Simulation summary

Al$_2$InP$_3$ (P3m1) (biaxially strained by -2.4% in the (0001) plane) was studied in DFT (PBE), where its m$_h$* (harmonic average over directions) equals 0.317 m0, its strain energy equals 13.57 meV/atom and its average in-plane stress (tensile positive) equals -4.099 GPa.

Within MACE-MPA-0 (machine-learned potential), SnRuBa$_2$O$_6$ (Fm$\bar{3}$m) (remark: without LO-TO splitting) is found to have an ω$_{max}$(Γ) of 640 1/cm.

Within rev-vdW-DF2, Sn$_2$MoS$_6$ (C2/m) (-2% axial strain in the [100] direction) is found to have an a-axis lattice constant of 19.11 Å, a b lattice parameter of 3.533 Å, a unit-cell parameter c of 5.684 Å, a density of 4.552 g/cm^3, a nearest-neighbor distance averaged over all atoms of 2.485 Å and a min. Sn–1NN distance of 2.559 Å.

MgZnO2 (C2/m) was studied in DFT (PBEsol), where its mean atomic volume equals 9.5 Å³/atom.

ZnCoS$_2$ (Cm) was studied in DFT (PBE), where its mean atomic volume equals 19.2 Å³/atom.

Within DFT (PBEsol), CoPt$_2$CrO$_4$ (C2/m) ((001) biaxial strain, ε$_∥$ = +1.5%, ε$_⊥$ = 0) (remark: doubtful) is found to have a total magnetic moment per atom of 0.37 μB per atom.

CuAu-ordered GaAlN$_2$ (P$\bar{4}$m2) was studied in DFT-LDA, where its mean atomic volume equals 10.7 Å³/atom.

Lu$_2$RbCsSe$_4$ (P1) was studied in DFT (PBE), where its mean atomic volume equals 30.9 Å³/atom.

Cd3Zn2Se4Te (Cm) was studied in HSE06@PBE, where its calculated smallest valence-to-conduction band gap at the same k-point equals 1.371 eV.

alpha-bismuth ferrite ((0001) biaxial strain, ε$_∥$ = +3%, ε$_⊥$ = 0) was studied in DFT (PBE), where its total magnetic moment per atom equals 0.00 μB per atom. As measured, BiFeO3 (perovskite) has a saturation moment per atom of 0.01 μB (in a saturating field, 5 K, weak ferromagnetism of canted antiferromagnet, epitaxial film, SQUID magnetometry).

Al$_5$ScN$_6$ (C2/m) was studied in PET-OMat-S+D3(BJ) (machine-learned potential), where its incompressibility equals 266 GPa.

Pb$_2$ZrTiO$_6$ (PZT 50/50) (I4mm) (biaxially strained by -2.4% in the (001) plane) was studied in r2SCAN meta-GGA, where its mean atomic volume equals 13.7 Å³/atom.

Li3Cr2O5 (Cm) was studied in PBE+U, where its mean atomic volume equals 8.8 Å³/atom.

Within PET-MAD-S 1.6 (machine-learned potential), wurtzite indium arsenide (remark: without LO-TO splitting) is found to have an ω$_{max}$(Γ) of 210 1/cm. Experiment gives InAs (P63mc) a highest zone-centre phonon of 217.2 cm⁻¹ (nanostructure, 78 K, Raman scattering).

Within DFT-LDA, Li$_2$IBr (P4/mmm) (remark: doubtful) is found to have a m$_h$* (harmonic average over directions) of 0.919 m0.

Within PET-OMat-S+D3(BJ) (machine-learned potential), InGa3TeSe3 (P3m1) (+3% uniaxial strain along [11-20]) is found to have a mean atomic volume of 27.4 Å³/atom.